Ca4Au2SbP [P2/m] / GGA-PBEsol / cell volume per atom: 23.5 Å^3/atom
barium hypomanganate [R-3m] / PET-OMat-S (machine-learned potential) / cell volume per atom: 16.3 Å^3/atom [experimental value: volume 15.53 Å³/atom (295 K, diffraction)]
ScFClI [R3m] / r²SCAN+D3(BJ) / cell volume per atom: 21.9 Å^3/atom
PtPdGeSi [Pmn2_1] / MACE-MPA-0 (machine-learned potential) / cell volume per atom: 15.8 Å^3/atom
CsRbHg2Bi2 [P4mm] / MACE-MPA-0 (machine-learned potential) / cell volume per atom: 40.8 Å^3/atom
Lu2HfZrN2O4 [C2] / GGA-PBEsol / cell volume per atom: 12.7 Å^3/atom
HAlO2 [R3m] / HSE / cell volume per atom: 7.9 Å^3/atom [experimental value: HAlO2 (Pnma): volume 7.38 Å³/atom (diffraction)]
BiSbS2F2 [Pmn2_1] / LDA / cell volume per atom: 17.6 Å^3/atom
Fr5HCl4 [I4/m] / mBEEF / cell volume per atom: 45.4 Å^3/atom
CuGe2Sb2As [Cm] / PET-OMat-S (machine-learned potential) / cell volume per atom: 26.6 Å^3/atom
LaGa6Pd [P4/mmm] / r²SCAN / cell volume per atom: 19.0 Å^3/atom
Ti2TaGe [Fm-3m] / rVV10 / cell volume per atom: 16.4 Å^3/atom